B1 scandium monosulphide, (001) biaxial strain, ε∥ = +2%, ε⊥ = 0
functional: WC
density of states N(E) averaged over approximately EF ± 0.2 eV: 0.537 states/eV per atom
average Fermi velocity: 7.144 10⁵ m/s
strain energy Es: 12.26 meV atom⁻¹
mean in-plane stress (negative in compression): 5.241 GPa

WMoS4, ultrathin sheet, biaxially strained in plane by +2%
functional: Stillinger-Weber (force field)
strain energy Es: 9.661 meV atom⁻¹
mean normal membrane stress (tension positive): 2.616 N/m

CdHgSeTe [Pmm2]
functional: r²SCAN
unit cell dimension a: 4.515 Å
b-axis lattice constant: 4.518 Å
cell parameter along the c axis: 6.330 Å
density: 6.682 g/cc
average nearest-neighbor distance: 2.724 Å
smallest first-neighbour distance of cadmium: 2.682 Å

HfW2TiO8 [P2/m]
functional: GGA-PBEsol
heat of formation: -2.57 eV/atom

GdLiAl3 [I4mm]
functional: MACE-MPA-0 (machine-learned potential)
heat of formation: -0.27 eV/atom

HfZrWSe6 [P3m1]
functional: revPBE
computed energy band gap: 0.00 eV

Mg2AlNbO6 [R3], R3 ordering, 46% unlike pairs
functional: WC
computed energy band gap: 3.77 eV

caesium dihydrogen arsenate (CsH2AsO4) [P21/m], +1% strain applied along the [100] axis
functional: GGA-PBE
electron effective mass m*: 0.56 mₑ

Fe2Pt3Pd3 [P4mm]
functional: SevenNet-l3i5 (machine-learned potential)
compression modulus: 220 GPa

Sc4GaN5 [R-3m]
functional: PET-OMAD-S (machine-learned potential)
softest optical mode frequency at q = 0 (negative if unstable): 97.98 cm^-1

Ga3AlO6 [R3], +4.5% biaxial strain in the (0001) plane
functional: GGA-PBE
εzz (z normal to the (0001) plane): -2.692 %

SnGeSi2O8 [Pmmm], +1% uniaxial strain along [010]
functional: GGA-PBEsol
directionally averaged hole effective mass (harmonic mean): 1.348 mₑ
strain energy Es: 1.130 meV atom⁻¹
longitudinal stress in uniaxial tension (+) or compression (−): 4.198 GPa

Na3Ba3BiP2 [P-6], sheared by +3.6% between the [0001] and [11-20] axes
functional: PBE+D3(BJ)
computed smallest valence-to-conduction band gap at the same k-point: 0.499 eV

α-zirconium [P63/mmc], under uniaxial strain of +2% in the [11-20] direction, other dimensions fixed
functional: EAM (force field)
softest optical mode frequency at q = 0 (negative if unstable): 89.60 cm^-1

WVS2Te2 [P-6m2]
functional: r2SCAN+rVV10
net spin moment: 0.17 μ_B/atom

MgZn3O4 [Pmm2], (001) in-plane biaxial strain of -1%
functional: GGA-PBEsol
remark: without LO-TO splitting
highest optical phonon frequency at Γ: 556 cm^-1

w-BN [P63mc], -1% biaxial strain in the (11-20) plane
functional: GGA-PBEsol
unit cell dimension a: 2.525 Å
cell parameter along the c axis: 4.163 Å
density: 3.564 g/cc
average nearest-neighbor distance: 1.547 Å
smallest first-neighbour distance of boron: 1.547 Å
d_max from B to its first coordination shell: 1.559 Å
lab value: unstrained BN (wurtzite, P63mc): a = 2.55 Å (300 K), density 3.48 g/cm³ (300 K)

CoCuAl2 [R3m]
functional: GGA-PBEsol
density of states N(E) averaged over approximately EF ± 0.2 eV: 0.736 states/eV per atom
average Fermi velocity: 3.422 10⁵ m/s
spin polarisation in the vicinity of the Fermi level: -43.35 %
largest atomic spin magnetic moment: 0.933 μ_B
intraband plasma frequency ωp (isotropic average): 5.601 eV
Drude plasma frequency for light polarized in the basal plane: 5.602 eV

B2 NiAl [Pm-3m], -2% uniaxial strain along [110]
functional: EAM (force field)
mean atomic volume: 11.3 Å^3/atom
lab value: unstrained NiAl (Pm-3m): volume 11.96 Å³/atom (diffraction)

CoNi3 [R-3m], (0001) in-plane biaxial strain of +3%
functional: GGA-PBEsol
density of states N(E) averaged over approximately EF ± 0.2 eV: 1.348 states/eV per atom
average Fermi velocity: 2.712 10⁵ m/s
spin polarisation in the vicinity of the Fermi level: -75.54 %
largest atomic spin magnetic moment: 1.743 μ_B
strain energy Es: 27.03 meV atom⁻¹
mean in-plane stress (negative in compression): 12.53 GPa
lab value: unstrained CoNi3 (Fm-3m): ordered moment 1.9 μB (for Co, neutron diffraction)

Pb3HfTi2O9 [Pmm2]
functional: MACE-MPA-0 (machine-learned potential)
heat of formation: -2.55 eV/atom

In8Te3Se3S2 [P3m1]
functional: LDA
mean atomic volume: 29.8 Å^3/atom

VHfS2Se2, ultrathin sheet
functional: GGA-PBE
remark: doubtful
vacuum work function: 5.47 eV

In3GaAl3As7 [R3m]
functional: GGA-PBEsol
mean atomic volume: 25.1 Å^3/atom